According to TM, a neutral Te-on-Cd antisite in Cd2HgSTe2 (space group I-4m2) (30-atom cell, from the pure elements) (remark: doubtful: it includes the strain energy of another functional's geometry) has an E_form of 2.16 eV.

According to MACE-MPA-0 (machine-learned potential), Y_Ca in tetragonal CaB2H8 (space group P42/m) (1 in 4) has a substitution energy of 0.29 eV.

According to HSE06, a triclinic Tl4HgS2(100) slab (space group P-1) (15.5 Å film) has a calculated energy band gap of 1.67 eV.

According to PBEsol, a monoclinic Ni2Ge3O8(100) slab (space group C2/m) (9.4 Å film) has an electron affinity of 4.86 eV.

At the r2SCAN level, In substituting for Al in LaAlO3 (space group Imma) (1 in 12) shows a calculated widest gap in the density of states around EF of 4.298 eV and a calculated energy gap between occupied and unoccupied states of 4.298 eV. When undoped LaAlO3 (R-3c) is measured, the band gap is 5.6 eV (single crystal, optical measurement).

At the vdW-DF2 level, rhombohedral WTi2Cr2C5 (space group R-3m) shows an average DOS within approximately ±0.4 eV of the Fermi level of 0.540 states/eV per atom, a spin polarization around the Fermi energy of 23.48 % and a maximum local spin moment of 1.366 μB.

At the HSE06 level, Ge substituting for Ga in perovskite YGaO3 (space group Pnma) (1 in 8) (remark: doubtful: it includes the strain energy of another functional's geometry) shows a substitution energy of 3.39 eV.

At the MACE-MPA-0 (machine-learned potential) level, Hf10MoWCu4 (space group Cmmm) (remark: doubtful: it relaxed to a cell whose proportions differ from the given one's by over 8%) shows a shear sound speed (polycrystalline) of 1.388 km s⁻¹ and a θD^el of 175.7 K.

According to HSE06, orthorhombic ordered PbS0.75Te0.25 (space group Fmmm) (remark: doubtful: the cell's symmetry or starting geometry may have kept it from a lower structure) has a calculated energy band gap of 0.66 eV.

According to SevenNet-l3i5 (machine-learned potential), monoclinic Sr2SbAsO6 (space group C2/m) has a mean atomic volume of 13.8 Å3/atom.

According to PBEsol, a hexagonal Rh2Cr(10-10) slab (space group P-62m) (12.2 Å film) has a magnetic moment of 0.24 μ_B/atom.

According to PBEsol, a cubic InTa4Se4S4(001) slab (space group F-43m) (15.6 Å film) has a γ_surf of 0.34 J m⁻².

At the r2SCAN+D3(BJ) level, Cs2IrFCl5 (space group I4mm) shows an average DOS within approximately ±0.2 eV of the Fermi level of 0.610 states/eV per atom, a spin polarization around the Fermi energy of -98.89 % and a maximum local spin moment of 0.514 μB.

According to HSE06, monoclinic ScNa2SbSe2S2 (space group P2/m) (remark: doubtful: it includes the strain energy of another functional's geometry) has a Na2ScSbSe4–Na2ScSbS4 mixing energy (P2/m endmembers as reference) of 15.40 meV atom⁻¹.

At the r2SCAN level, V_I (q = 0) in hexagonal Tl3SeI (space group P63/mmc) (30-atom cell) shows an average nearest-neighbor outward relaxation at the defect site of 0.092 angstrom and a maximum change in position of a host atom of 0.120 angstrom.

According to OFR2, Ni_Mn in tetragonal AlMn (space group P4/mmm) (25% Ni) has an average DOS within approximately ±0.4 eV of the Fermi level of 0.756 states/eV per atom, a spin polarization around the Fermi energy of -55.99 %, a net spin magnetic moment per cell of 5.067 μB and a maximum local spin moment of 1.786 μB.